Computed values

1. Zn3SSeTe (space group No. 156), (0001) in-plane biaxial strain of -1.5%: GGA-PBEsol energy relative to the unstrained cell 4.405 meV/atom, mean in-plane stress, positive in tension -1.932 GPa
2. ordered Ge0.25Si0.75O2 (space group No. 5), keeping the SnSi3O8 lattice: HSE06@PBE calculated band gap 6.70 eV
3. Lu2GaAlO6 (space group Cm): SevenNet-l3i5 (machine-learned potential) shear modulus (Hill average) 57.27 GPa, Young's modulus (Hill average) 147.5 GPa, Poisson's ratio (Hill average) 0.288, longitudinal speed of sound in a polycrystal 5.065 km/s, transverse speed of sound in a polycrystal 2.765 km/s, elastic Debye temperature 400.7 K
4. SrHfMoO6 (space group No. 216): PET-MAD-S 1.6 (machine-learned potential) shear modulus (Hill average) 75.32 GPa, Young's modulus (Hill average) 199.3 GPa, elastic constant C11 418.1 GPa, elastic constant C12 72.73 GPa, elastic constant C44 39.90 GPa
5. NiCoN2Cl2 (space group No. 38), keeping the NiZnN2Cl2 lattice: rev-vdW-DF2 density of states within about 0.2 eV of the Fermi level 0.578 states/eV per atom, spin polarisation near the Fermi level -0.44 %, largest spin moment on one atom 0.482 μB
6. PtAuNi2Si2 (space group No. 156): DFT-LDA density 11.63 g/cm³, mean distance to the nearest neighbour 2.305 Å, lattice constant a 3.837 Å, lattice constant c 6.334 Å, mean distance from the Au site to its 10 nearest neighbours 2.708 Å
7. β-caesium lead triiodide, (001) in-plane biaxial strain of -1%: PET-MAD-S 1.6+D3(BJ) (machine-learned potential) energy relative to the unstrained cell 1.047 meV/atom, mean in-plane stress, positive in tension -0.359 GPa
8. La6Fe6P17 (space group No. 217): GGA-PBE volume 18.5 Å³ per atom
9. NaAlTe2 (space group No. 140): PET-OMAD-S+D3(BJ) (machine-learned potential) bulk modulus 31 GPa
10. cadmium metaarsenate (space group No. 162), (0001) in-plane biaxial strain of +3%: GGA-PBEsol (remark: without LO-TO splitting) highest zone-center phonon frequency 699 cm⁻¹
11. TiCu3O4 (space group P2/m), at 1.5 GPa: r2SCAN meta-GGA lattice constant a 5.410 Å, lattice constant b 2.950 Å, lattice constant c 6.001 Å, density 5.530 g/cm³, mean distance to the nearest neighbour 1.865 Å, shortest distance from O to its first shell of neighbours 1.791 Å
12. In2GaAsSb2 (space group No. 156), P = 1.5 GPa: RPBE lowest optical phonon at the zone centre (negative if imaginary) 33.61 cm⁻¹
13. scandium sesquioxide (space group No. 167), P = 10 GPa: SevenNet-0 (machine-learned potential) volume 11.3 Å³ per atom [lab value: Sc2O3 (Ia-3) at ambient pressure: volume 11.92 Å³/atom (diffraction)]
14. TaW (space group No. 166): DFT-LDA density of states within about 0.2 eV of the Fermi level 1.120 states/eV per atom, mean Fermi velocity 5.067 10⁵ m/s
15. ordered Ge0.5Si0.5O2 (space group No. 65), (001) in-plane biaxial strain of -1%: GW (G0W0@PBE) calculated band gap 5.72 eV
16. Ti5Nb2NiSi8 (space group No. 6), (001) in-plane biaxial strain of -1%: GGA-PBEsol density of states within about 0.4 eV of the Fermi level 0.470 states/eV per atom, energy relative to the unstrained cell 2.242 meV/atom, mean in-plane stress, positive in tension -2.483 GPa